DFT results

BaFe$_{2}$H$_{6}$, film, in (10-11) orientation,, ≈9-Å-thick layer, indices in the ordered crystal's lattice basis
functional: HSE06
net magnetic moment μ: 0.59 μB/atom

FeBi2HfO6 (space group P21/c), (010) surface, 9.0 Å film
functional: r2SCAN+rVV10
net magnetic moment μ: 0.40 μB/atom

PuBr$_{3}$ (space group Cmcm), two-dimensional structure, layer count 1
functional: LDA (VWN)
net magnetic moment μ: 1.25 μB/atom

RuCo$_{2}$Ni$_{3}$Al$_{6}$ (space group P2/m), (100) surface, 18.1-Å-thick slab
functional: HSE06
net magnetic moment μ: 0.24 μB/atom

Ni$_{8}$Te (space group I4/mmm)
functional: PBEsol
net magnetic moment μ: 0.17 μB/atom

MnIr$_{2}$Co (space group I-4m2), (100) surface, 7.3-Å-thick slab
functional: PBEsol
remark: doubtful
net magnetic moment μ: 0.75 μB/atom

half-Heusler MnIrSn
functional: r2SCAN+rVV10
net magnetic moment μ: 1.30 μB/atom

praseodymium cobalt silicide (PrCo₂Si₂) (space group I4/mmm)
functional: HSE06
net magnetic moment μ: 0.40 μB/atom

Rb$_{2}$NiBr$_{5}$ (space group I4mm), (100) surface, 18.6-Å-thick slab
functional: HISS
net magnetic moment μ: 0.12 μB/atom

Ce$_{2}$Br$_{5}$ (space group P2$_{1}$/m)
functional: MS1
net magnetic moment μ: 0.43 μB/atom

WIrCo$_{2}$ (space group Cmcm), (010) surface, 8.9-Å-thick slab
functional: r²SCAN
net magnetic moment μ: 0.60 μB/atom

WMn$_{2}$Si (space group Fm-3m), (110) surface, 10.1-Å-thick slab
functional: vdW-DF2
net magnetic moment μ: 0.15 μB/atom

Co2Ag2Cu (space group R3m)
functional: r²SCAN
net magnetic moment μ: 0.76 μB/atom

Mg$_{4}$FeRh$_{5}$ (space group P4/mmm)
functional: r²SCAN
net magnetic moment μ: 0.46 μB/atom

BaRhTeO$_{6}$, film, in (11-20) orientation,, ~8 Å thick, indexed on the ordered crystal's axes, outermost O replaced by S
functional: HSE06
net magnetic moment μ: 0.04 μB/atom

HfZrVTe$_{6}$ (space group Cm)
functional: rVV10
net magnetic moment μ: 0.18 μB/atom

Fe$_{5}$Ge (space group P-3m1), (11-20) surface, 4.0-Å-thick slab
functional: SOGGA
net magnetic moment μ: 2.00 μB/atom

CoPt (space group P4/nmm), (001) surface, 21.7-Å-thick slab
functional: PBEsol
net magnetic moment μ: 1.06 μB/atom

TbZn$_{3}$ (space group Pnma), (001) surface, 4.9-Å-thick slab
functional: HSE06
net magnetic moment μ: 1.76 μB/atom

MgMnAu2 (space group P4/mmm), (110) surface, 9.1 Å film
functional: HSE06
net magnetic moment μ: 1.16 μB/atom

MnAgAl$_{2}$ (space group P4/mmm), (110) surface, 9.8-Å-thick slab
functional: MS-B86bl
net magnetic moment μ: 0.73 μB/atom

Ti$_{6}$CoCu$_{5}$ (space group C2/m), (001) surface, 18.9-Å-thick slab
functional: r²SCAN
net magnetic moment μ: 0.55 μB/atom

Co2PtAl3, (110) film, about 8 Å thick (on the ordered crystal's own axes), with Si for the outermost Al
functional: HSE06
net magnetic moment μ: 0.35 μB/atom

LuVO$_{4}$, film, in (001) orientation,, ~8 Å thick, indexed on the ordered crystal's axes, outermost O replaced by Se
functional: HSE06
net magnetic moment μ: 0.16 μB/atom

Zr$_{3}$O, film, in (11-20) orientation,, t ≈ 11 Å, outermost Zr atoms replaced with Ti
functional: HISS
net magnetic moment μ: 0.37 μB/atom

Fe5Si (space group P-3m1), (11-20) surface, 7.9 Å film
functional: HSE12s
net magnetic moment μ: 2.41 μB/atom

Mn$_{2}$Rh$_{3}$Ge (space group P-3m1), (11-20) surface, 8.5-Å-thick slab
functional: BEEF-vdW
net magnetic moment μ: 1.44 μB/atom

MnPd$_{4}$Zn$_{3}$ (space group Pmmm)
functional: PBEsol
net magnetic moment μ: 0.57 μB/atom

Ni$_{2}$Co$_{4}$PdPt (space group Pm)
functional: r²SCAN
net magnetic moment μ: 1.16 μB/atom

SrRuPb$_{2}$O$_{6}$ (space group P2$_{1}$/c), (001) surface, 8.3-Å-thick slab
functional: PBEsol
net magnetic moment μ: 0.05 μB/atom

EuNiGe3 (space group I4mm)
functional: PBEsol
net magnetic moment μ: 1.35 μB/atom
measured: saturation moment per atom 1.4 μB (BaNiSn3-type tetragonal, single crystal, in a saturating field, 1.8 K, single-crystal magnetisation)

Mg$_{2}$ZnCoF$_{8}$ (space group P-1)
functional: TPSS
net magnetic moment μ: 0.25 μB/atom